{"formula": "hafnium zirconate (HfZrO4)", "sg": "Cmmm", "xc": "optB88-vdW", "theoretical lowest direct bandgap [eV]": 3.661}
{"formula": "orthorhombic calcium zirconium trioxide", "xc": "r2SCAN meta-GGA", "theoretical lowest direct bandgap [eV]": 4.581}
{"formula": "germanium(IV) selenide (GeSe2)", "sg": "I-42d", "case": "biaxially strained by +3% in the (110) plane", "xc": "MN15", "theoretical lowest direct bandgap [eV]": 4.081, "experimental value": "unstrained GeSe2 (P21/c): band gap 2.74 eV (at an unstated temperature)"}
{"formula": "KYS2", "sg": "R-3m", "case": "biaxially strained by -1% in the (11-20) plane", "xc": "DD-r²SCANH", "theoretical lowest direct bandgap [eV]": 4.866}
{"formula": "CsRbK2ZnSb2", "sg": "R3m", "case": "cell parameters taken from CsRbK2ZnAs2", "xc": "M05-2X", "theoretical lowest direct bandgap [eV]": 3.585}
{"formula": "Rb2Pd3Se4", "sg": "Fmmm", "xc": "rMS-RPBEl", "theoretical lowest direct bandgap [eV]": 1.422}
{"formula": "CN2OS2", "sg": "P212121", "case": "at 1 GPa", "xc": "LAK", "theoretical lowest direct bandgap [eV]": 2.683}
{"formula": "CdHg3O4", "sg": "Pm", "case": "biaxially strained by -1% in the (010) plane", "xc": "rVV10", "theoretical lowest direct bandgap [eV]": 1.025}
{"formula": "Ba2IrH5", "sg": "I4mm", "case": "on the lattice of Sr2IrH5", "xc": "HSE12s", "theoretical lowest direct bandgap [eV]": 0.739}
{"formula": "Ge2BiSbSe5", "sg": "Cm", "case": "-0.5% uniaxial strain parallel to [100]", "xc": "GW (G0W0@HSE06)", "theoretical lowest direct bandgap [eV]": 0.551}
{"formula": "Sb4Se4BrCl3", "sg": "P3m1", "case": "-3.6% uniaxial strain parallel to [1-100]", "xc": "HSE06+D3(BJ)", "theoretical lowest direct bandgap [eV]": 1.519}
{"formula": "FrLi3S2", "sg": "P-3m1", "xc": "HSE06 hybrid DFT", "theoretical lowest direct bandgap [eV]": 3.707}